WMo in P4/nmm by LDA (remark: doubtful) -> mean Fermi speed 5.108 10⁵ m/s
galena (lead sulfide), (001) in-plane biaxial strain of +1.5% by PBEsol (remark: without LO-TO splitting) -> highest phonon wavenumber at q = 0 (without LO–TO splitting) 75 1/cm; vs observed: unstrained PbS (Fm-3m): highest zone-centre phonon 65.04 cm⁻¹ (300 K, zone-centre TO phonon)
zinc-blende ZnS, (001) in-plane biaxial strain of -1% by PBEsol -> cell volume per atom 19.1 Å³/atom; vs observed: unstrained ZnS (F-43m): volume 20.51 Å³/atom (diffraction)
trigonal ordered Sc0.5Ga0.5N in P3m1, No. 156 by PBEsol -> calculated band gap 2.17 eV